r2SCAN run on LaNiGa6 (P4/mmm) finished: field gradient Vzz (La) = 5.08 ×10²¹ V/m², field gradient's asymmetry (La) = 0.00, quadrupole coupling size (La) = 25.3 MHz, highest NQR line (La) = 5.42 MHz, field gradient Vzz (Ni) = -1.13 ×10²¹ V/m², field gradient's asymmetry (Ni) = 0.00
r2SCAN+rVV10 run on CuRe2O8 (P-1) finished: hole mass (at 12° from b) = 2.4 m_e, hole mass (at 24° from a) = 13 m_e, hole mass (at 19° from the normal to the ab plane) = 23 m_e
r2SCAN run on CaIn8 (I4/mmm) finished: plasma frequency = 5.77 eV, rms Fermi velocity = 8.39 ×10⁵ m/s, resistivity times mean free path = 13.7 ×10⁻¹⁶ Ω m², lowest plasma frequency = 5.64 eV, highest plasma frequency = 6.01 eV, resistivity times mean free path along best axis = 12.5 ×10⁻¹⁶ Ω m²
GW (G0W0@r2SCAN) run on MgNiFe4O8 (C2/m) finished: calculated least direct gap = 2.23 eV, calculated band gap with spin-orbit coupling = 1.97 eV, distance between the two spins' valence tops = 0.24 eV, distance between the two spins' conduction bottoms = 0.66 eV, quasiparticle weight at valence top = 0.70, quasiparticle weight at conduction bottom = 0.64 [expt.: MgNiFe4O8 (alloy, Fd-3m): band gap 1.92 eV (nanostructure, UV-visible spectroscopy)]
r2SCAN+U+rVV10 run on C3H7NNiO7 (P212121) finished: electron effective mass = 11.00 m_e
r2SCAN+U run on Rb3Cu2ZnF9 (C2) finished: electrons per atom (filled shells, F 2p) = 5.8, band centre from the valence band top (filled shells, F 2p) = -2.54 eV
r2SCAN run on MgPd2In2 (P-3m1) finished: states at the Fermi level per eV per atom of its element (Pd 4d) = 0.16, states at the Fermi level per eV per atom of its element (In 5s) = 0.070, states at the Fermi level per eV per atom of its element (In 5p) = 0.44
r2SCAN run on Ti2MnRh9 (P4/mmm) finished: mean Bader charge (Ti) = 1.57 e, mean Bader charge (Mn) = 0.91 e, mean Bader charge (Rh) = -0.45 e